## HfTiSe4 (P-3m1)
PBE+D3(BJ) results
lattice constant a: 3.608 Å
c-axis lattice parameter: 11.89 Å
density ρ: 6.714 g cm⁻³
nearest-neighbor distance averaged over all atoms: 2.607 Å

## LaRu3Pb2 intermetallic (P6/mmm), at p = 3 GPa
GGA-PBEsol results
lattice constant a: 5.755 Å
c-axis lattice parameter: 4.209 Å
density ρ: 11.78 g cm⁻³
nearest-neighbor distance averaged over all atoms: 2.788 Å

## Sn2Ge3SiN8 (Pm), (001) biaxial strain, ε = +1%
GGA-PBE results
lattice constant a: 8.296 Å
length of lattice vector b: 3.221 Å
c-axis lattice parameter: 8.255 Å
density ρ: 5.121 g cm⁻³
nearest-neighbor distance averaged over all atoms: 1.855 Å
shortest Sn–neighbor distance in the first coordination shell: 1.996 Å

## hafnium titanium iridium silicide (HfTiIr2Si4) (Pm), (001) biaxial strain, ε = -2%
GGA-PBEsol results
lattice constant a: 4.594 Å
length of lattice vector b: 3.788 Å
c-axis lattice parameter: 6.563 Å
density ρ: 10.52 g cm⁻³
nearest-neighbor distance averaged over all atoms: 2.391 Å
shortest Si–neighbor distance in the first coordination shell: 2.360 Å

## antifluorite potassium hexabromoosmate(IV)
GGA-PBEsol results
lattice constant a: 10.21 Å
density ρ: 4.671 g cm⁻³
nearest-neighbor distance averaged over all atoms: 2.727 Å
shortest Br–neighbor distance in the first coordination shell: 2.475 Å
longest Br–neighbour distance in the first coordination sphere: 2.475 Å
measured: a = 10.32 Å (K2PtCl6 type (J1_1))

## gallium aluminum nitride (GaAl3N4) (Cm), (001) biaxial strain, ε = +1.2%
GGA-PBEsol results
lattice constant a: 11.59 Å
length of lattice vector b: 3.168 Å
c-axis lattice parameter: 5.398 Å
density ρ: 3.953 g cm⁻³
nearest-neighbor distance averaged over all atoms: 1.904 Å
shortest Al–neighbor distance in the first coordination shell: 1.895 Å

## FeSi-type RuSi (P213), at 1.5 GPa
GGA-PBE results
lattice constant a: 4.724 Å
density ρ: 8.136 g cm⁻³
nearest-neighbor distance averaged over all atoms: 2.391 Å
shortest Ru–neighbor distance in the first coordination shell: 2.391 Å
longest Ru–neighbour distance in the first coordination sphere: 2.894 Å
relative volume change: -0.739 %
measured: RuSi (P213) at ambient pressure: a = 4.706 Å; RuSi (cubic, T^4, P213) at ambient pressure: density 8.3 g/cm³

## tungsten titanium vanadium oxide (WTiV2O8) (P2/m), at p = 8 GPa
GGA-PBE results
lattice constant a: 4.636 Å
length of lattice vector b: 2.873 Å
c-axis lattice parameter: 9.269 Å
density ρ: 6.210 g cm⁻³
nearest-neighbor distance averaged over all atoms: 1.919 Å
shortest V–neighbor distance in the first coordination shell: 1.891 Å

## lithium nitride hydride (I41/a)
GGA-PBE results
lattice constant a: 4.843 Å
c-axis lattice parameter: 9.886 Å
density ρ: 1.225 g cm⁻³
nearest-neighbor distance averaged over all atoms: 1.934 Å
measured: a = 4.886, c = 9.918 Å (tetragonal low-temperature phase, 298 K, powder XRD)

## bismuth(III) telluride, two-dimensional (2D) nanosheet
GGA-PBEsol results
lattice constant a: 4.348 Å
nearest-neighbor distance averaged over all atoms: 3.080 Å
vertical distance between the top and bottom atoms: 7.502 Å

## AgCd (P-6m2)
GGA-PBE results
lattice constant a: 3.082 Å
c-axis lattice parameter: 4.763 Å
density ρ: 9.338 g cm⁻³
nearest-neighbor distance averaged over all atoms: 2.973 Å

## gallium aluminum arsenide (Ga2AlAs3) (P3m1), (0001) biaxial strain, ε = +2.4%
GGA-PBEsol results
lattice constant a: 4.119 Å
c-axis lattice parameter: 9.732 Å
density ρ: 4.542 g cm⁻³
nearest-neighbor distance averaged over all atoms: 2.467 Å
shortest Ga–neighbor distance in the first coordination shell: 2.464 Å
longest Ga–neighbour distance in the first coordination sphere: 2.505 Å

## InGaPSb (Pmm2)
GGA-PBEsol results
lattice constant a: 4.186 Å
length of lattice vector b: 4.251 Å
c-axis lattice parameter: 6.034 Å
density ρ: 5.216 g cm⁻³
nearest-neighbor distance averaged over all atoms: 2.519 Å

## W3MoSi8 (Cmmm), +0.5% biaxial strain in the (100) plane
r²SCAN results
lattice constant a: 4.532 Å
length of lattice vector b: 7.847 Å
c-axis lattice parameter: 9.130 Å
density ρ: 8.919 g cm⁻³
nearest-neighbor distance averaged over all atoms: 2.595 Å
shortest W–neighbor distance in the first coordination shell: 2.610 Å

## PdNi6 intermetallic (Immm), (010) biaxial strain, ε = +0.8%
GGA-PBEsol results
lattice constant a: 2.548 Å
length of lattice vector b: 3.423 Å
c-axis lattice parameter: 17.82 Å
density ρ: 9.797 g cm⁻³
nearest-neighbor distance averaged over all atoms: 2.448 Å
shortest Ni–neighbor distance in the first coordination shell: 2.427 Å

## Ga4Al2P3As3 (P3m1), uniaxial [11-20] strain of +1%
r²SCAN results
lattice constant a: 3.923 Å
c-axis lattice parameter: 19.37 Å
density ρ: 4.156 g cm⁻³
nearest-neighbor distance averaged over all atoms: 2.399 Å
shortest As–neighbor distance in the first coordination shell: 2.422 Å
longest As–neighbour distance in the first coordination sphere: 2.461 Å

## Zn5S4Se (R3m)
GGA-PBE results
lattice constant a: 3.891 Å
c-axis lattice parameter: 47.69 Å
density ρ: 4.255 g cm⁻³
nearest-neighbor distance averaged over all atoms: 2.367 Å

## lanthanum thorium tungsten boride (LaThW2B8) (Amm2)
r²SCAN results
lattice constant a: 3.747 Å
length of lattice vector b: 7.557 Å
c-axis lattice parameter: 9.719 Å
density ρ: 9.957 g cm⁻³
nearest-neighbor distance averaged over all atoms: 2.060 Å
shortest B–neighbor distance in the first coordination shell: 1.743 Å

## aluminum indium oxide (AlInO3) (R3c)
GGA-PBEsol results
lattice constant a: 5.150 Å
c-axis lattice parameter: 13.34 Å
density ρ: 6.172 g cm⁻³
nearest-neighbor distance averaged over all atoms: 1.935 Å

## lanthanum potassium oxide (LaKO2) (R-3m), at p = 10 GPa
GGA-PBEsol results
lattice constant a: 3.593 Å
c-axis lattice parameter: 20.77 Å
density ρ: 4.505 g cm⁻³
nearest-neighbor distance averaged over all atoms: 2.333 Å
average of the 2 shortest interatomic distances from the K site: 2.321 Å
measured: LaKO2 (α-NaFeO2 type, R-3m) at ambient pressure: a = 3.7, c = 18.71 Å (X-ray powder diffraction), density 4.68 g/cm³ (powder, directly measured, not X-ray density)

## C15 ScAl2 (Fd-3m), at 2.5 GPa
GGA-PBEsol results
lattice constant a: 7.466 Å
density ρ: 3.157 g cm⁻³
nearest-neighbor distance averaged over all atoms: 2.792 Å
shortest Sc–neighbor distance in the first coordination shell: 3.095 Å
longest Sc–neighbour distance in the first coordination sphere: 3.233 Å
relative volume change: -2.535 %
measured: ScAl2 (Fd-3m) at ambient pressure: a = 7.58 Å (powder XRD), density 3.017 g/cm³ (X-ray density)

## lead hafnium tin oxide (Pb2HfSnO6) (P4/mmm)
GGA-PBEsol results
lattice constant a: 5.769 Å
c-axis lattice parameter: 4.110 Å
density ρ: 9.801 g cm⁻³
nearest-neighbor distance averaged over all atoms: 2.210 Å

## CoNiIn intermetallic (P3m1)
GGA-PBEsol results
lattice constant a: 4.203 Å
c-axis lattice parameter: 5.204 Å
density ρ: 9.696 g cm⁻³
nearest-neighbor distance averaged over all atoms: 2.532 Å
shortest Co–neighbor distance in the first coordination shell: 2.501 Å
longest Co–neighbour distance in the first coordination sphere: 2.988 Å

## SbInSe2Te (R3m)
PBE+D3(BJ) results
lattice constant a: 4.119 Å
c-axis lattice parameter: 28.04 Å
density ρ: 6.316 g cm⁻³
nearest-neighbor distance averaged over all atoms: 2.854 Å